First-principles data

Compound & Symmetry & System & Theory & Remark & Result & experiment \\
\hline
GeZr2C3 & #156 & - & r2SCAN-L & - & calculated smallest direct gap 0.918 eV & - \\
ZnCdTe2 & #25 & -2% biaxial strain in the (001) plane & evGW@r2SCAN & - & calculated smallest direct gap 2.009 eV & - \\
Cd2Na2SSe2 & #12 & - & r2SCAN meta-GGA & - & calculated smallest direct gap 1.729 eV & - \\
NaGeSb & #186 & - & evGW0@r2SCAN & - & calculated smallest direct gap 1.141 eV & - \\
SnI2 & #166 & on the lattice of PbI2 & rev-vdW-DF2 & - & calculated smallest direct gap 1.741 eV & SnI2 (layered 2H-PbI2 type (1T) monolayer, P-3m1): band gap 2.9 eV (monolayer, film, scanning tunnelling spectroscopy) \\
Hf2SnGeO8 & Cmmm & - & DD-PBE0 & - & calculated smallest direct gap 4.291 eV & - \\
MgRb2CsBr5 & #71 & -0.75% biaxial strain in the (100) plane & mBEEF & - & calculated smallest direct gap 4.702 eV & - \\
Mg3HgS4 & #160 & - & r2SCANh & - & calculated smallest direct gap 2.243 eV & - \\
CuGaS2 & P-4m2 & on the lattice of CuGaSe2 & mBEEF & - & calculated smallest direct gap 0.235 eV & unstrained CuGaS2 (chalcopyrite, I-42d): band gap 2.4 eV (300 K) \\
ZnLiAgTe2 & #156 & - & CAM-B3LYP & - & calculated smallest direct gap 3.894 eV & - \\
Cd3MgS2Se2 & #160 & -2% biaxial strain in the (0001) plane & DSH & - & calculated smallest direct gap 1.559 eV & - \\
Al4C2SSe & #82 & +5.4% shear strain between [100] and [001] & GW (G0W0 from r2SCAN) & - & calculated smallest direct gap 2.292 eV & - \\
Al4CO4 & #36 & -1% uniaxial strain along [010] & DD-RSH-CAM & - & calculated smallest direct gap 6.816 eV & - \\
GaScTe3 & #36 & - & HSE06+D3(BJ) & - & calculated smallest direct gap 0.823 eV & - \\
Al2InN3 & #119 & +3% uniaxial strain along [110] & DD-r2SCANH & - & calculated smallest direct gap 3.322 eV & - \\
Ge5SSe2Te2 & R3m & - & TPSS & - & calculated smallest direct gap 0.678 eV & - \\
Zn4MgSeTe4 & #44 & -1.2% uniaxial strain along [001] & TPSS & - & calculated smallest direct gap 1.519 eV & - \\
Ga4InP2As3 & #160 & +1.2% biaxial strain in the (0001) plane & HSE06 hybrid DFT & - & calculated smallest direct gap 1.260 eV; strain-induced change in total energy 3.400 meV atom⁻¹; mean in-plane stress (negative in compression) 1.938 GPa & - \\
Ag8SF6 & #148 & - & r2SCANh+SOC & - & calculated smallest direct gap 1.115 eV & - \\
In2CdGeSbAs3 & #8 & - & B3LYP+SOC & doubtful & calculated smallest direct gap 0.401 eV & - \\
AlIn5P4As2 & #156 & on the lattice of In5AlP4Sb2 & HSE12s & - & calculated smallest direct gap 0.654 eV & - \\
CdAg2SiSe4 & #121 & - & HSE06 hybrid DFT & - & calculated smallest direct gap 1.429 eV; hole effective mass mh* harmonically averaged over directions 0.730 m0 & - \\
Li2Cs2SeTe & #99 & - & HSE06 hybrid DFT & - & calculated smallest direct gap 3.179 eV; hole effective mass mh* harmonically averaged over directions 0.855 m0 & - \\
Al3Ga4InN8 & #160 & - & DFT (PBEsol) & - & calculated smallest direct gap 1.083 eV & - \\
Hg3Zn2Te5 & #119 & - & B3PW91 & - & calculated smallest direct gap 0.899 eV & - \\
SrB2PtO6 & #148 & at 6 GPa & DFT-LDA & - & calculated smallest direct gap 2.485 eV & - \\
GaAgSe2O8 & #12 & - & DD-PBE0 & - & calculated smallest direct gap 4.593 eV & - \\
N & P-1 & - & HSE06+D3 & - & calculated smallest direct gap 9.380 eV & N2 (Pa-3): optical gap 8.5 eV (film, 6 K, VUV absorption) \\
AuScO2 & #166 & - & mTASK & - & calculated smallest direct gap 3.063 eV & - \\
GaInAlBAs4 & #6 & - & vdW-DF-C09 & - & calculated smallest direct gap 0.311 eV & - \\
NiAs-type BaO & - & +2% biaxial strain in the (10-10) plane, other dimensions held & HSE06 hybrid DFT & - & calculated smallest direct gap 3.814 eV & unstrained BaO (NaCl type, Fm-3m): smallest direct gap 3.98 eV (single crystal, 2 K, direct gap at X point) \\
ilmenite-type MgGeO3 & #148 & - & PBEsol+D3(BJ) & - & calculated smallest direct gap 4.063 eV & MgGeO3 (Pbca): optical gap 5.68 eV (polycrystal, 295 K, diffuse reflectance) \\